Computed values

## Cu2Se (Pn-3m), 4.5 GPa
DFT-PBE results
remark: doubtful
hole effective mass (harmonic mean over directions): 0.680 m₀
observed: Cu2Se (phase not stated) at ambient pressure: hole mass 0.5 m_e (300 K)

## InGaSe2 (R3m)
PBE+D3(BJ) results
lowest q = 0 optical phonon frequency ν_opt (minus sign if imaginary): 48.13 cm⁻¹

## Co2InNi (Cmmm)
revTPSS results
density of states within about 0.2 eV of the Fermi energy: 1.308 states/eV per atom
mean magnitude of the group velocity on the Fermi surface: 2.099 10⁵ m/s
degree of spin polarisation around EF: -71.62 %
maximum spin magnetic moment on a single atom: 1.281 Bohr magnetons

## Na2O2Zn (Ibam)
DFT-PBEsol results
remark: doubtful
hole effective mass (harmonic mean over directions): 1.314 m₀

## KLiNb2O6 (C2), +2.4% biaxial strain in the (001) plane
DFT (r2SCAN) results
volume per atom: 14 A^3/atom

## Mo2NbTa2W (Cmm2), -0.5% (100) biaxial strain
DFT (r2SCAN) results
maximum distance from Nb to its first-shell neighbors: 2.812 Å
perpendicular strain ε⊥ along the (100) normal: 0.454 %

## GePbSi (P3m1)
rev-vdW-DF2 results
density of states within about 0.4 eV of the Fermi energy: 0.206 states/eV per atom

## Cl2CsRb (P-3m1), +1% (0001) biaxial strain
DFT-PBEsol results
lowest q = 0 optical phonon frequency ν_opt (minus sign if imaginary): 45.13 cm⁻¹
direction-averaged optical dielectric constant: 2.451

## PbZrO3 (Amm2)
HSE06@PBE results
calculated Eg: 3.7 eV

## CoCu (P63/mmc), ε_[1-100] = -0.8%, uniaxial
DFT-PBEsol results
lattice constant a: 2.443 Å
cell parameter along the c axis: 8.338 Å
D_calc: 9.381 g/cc
⟨dNN⟩: 2.443 Å
smallest first-neighbour distance of cobalt: 2.443 Å
maximum distance from Co to its first-shell neighbors: 2.522 Å

## Ge4PdRuTi2 (Pm)
DFT-PBEsol results
formation energy per atom: -0.4 eV/atom

## CCr2N (P4/mmm)
DFT-PBE results
remark: not the ground state
elastic tensor component C12: 210.5 GPa
elastic tensor component C13: 124.7 GPa
elastic tensor component C33: 396.2 GPa
elastic tensor component C44: 105.8 GPa
maximum spin magnetic moment on a single atom: 1.797 Bohr magnetons

## In2N5Sc2Y (R-3m), +1% (11-20) biaxial strain
DFT-PBE results
calculated Eg^dir: 1.721 eV

## N4Ti3Zr (Cmmm)
DFT (LDA) results
formation energy per atom: -2.2 eV/atom

## Sr2HfZrO6 (I4/m)
DFT-PBE results
remark: without LO-TO splitting
highest optical phonon frequency at Γ: 794 cm⁻¹

## CsCl-type MnRh
DFT-PBEsol results
incompressibility: 207 GPa

## InP (P63/mmc)
DFT-PBEsol results
formation energy per atom: 0.0 eV/atom
observed: InP (F-43m): formation enthalpy -88.7 kJ/mol (298 K)

## CrF6Zr (Fm-3m)
PET-OMat-S (machine-learned potential) results
volume per atom: 18 A^3/atom

## In3Ga4N7 (R3m)
PET-OMAD-S (machine-learned potential) results
lowest q = 0 optical phonon frequency ν_opt (minus sign if imaginary): 44.19 cm⁻¹

## CHfNTi (P4/mmm)
DFT-PBE results
formation energy per atom: -1.4 eV/atom

## AlAs2Li3Mo2O14 (P-1), ε_[001] = -1.2%, uniaxial
DFT-PBE results
lattice constant a: 5.261 Å
unit cell dimension b: 5.499 Å
cell parameter along the c axis: 9.474 Å
D_calc: 4.020 g/cc
⟨dNN⟩: 1.800 Å
smallest first-neighbour distance of lithium: 2.056 Å
observed: AlAs2Li3Mo2O14 (P-1): a = 5.213, b = 5.426, c = 9.474 Å (single crystal, 298 K, single-crystal X-ray diffraction, on the paper's own axes)

## Hf3O8Zr (P-42m)
DFT (r2SCAN) results
remark: doubtful
hole effective mass (harmonic mean over directions): 1.336 m₀

## Cr2Mn4VW (R-3m), +2.25% biaxial (0001) strain at constant perpendicular cell length
DFT-PBEsol results
⟨dNN⟩: 2.419 Å
smallest first-neighbour distance of vanadium: 2.437 Å
maximum distance from V to its first-shell neighbors: 2.500 Å

## L12 FePd3 (Pm-3m)
DFT-PBEsol results
density of states within about 0.2 eV of the Fermi energy: 0.923 states/eV per atom
mean magnitude of the group velocity on the Fermi surface: 2.734 10⁵ m/s
degree of spin polarisation around EF: -50.61 %
maximum spin magnetic moment on a single atom: 3.249 Bohr magnetons
direction-averaged Drude plasma frequency: 5.538 eV
directionally averaged resistivity–mean free path product: 11.75 10⁻¹⁶ Ω m²
observed: ordered moment 2.7 μB (Cu3Au type, for Fe)